Simulation summary

- rock-salt InN (space group Fm$\bar{3}$m), substitutional chlorine on the nitrogen site (ClN), 1-in-16 replacement: hybrid DFT (HSE06) calculated widest gap near the Fermi level 0.238 eV, calculated gap between filled and empty levels 0.000 eV; vs measured: undoped InN (P63mc): band gap = 0.7 eV (photoluminescence)
- Mg2IrInO6 (space group R3), neutral Ir interstitial, 40-atom cell: hybrid DFT (HSE06) (remark: not the ground state) calculated widest gap near the Fermi level 1.021 eV, calculated gap between filled and empty levels 0.830 eV, net spin moment of the cell 3 μB, largest spin moment on one atom 0.590 μB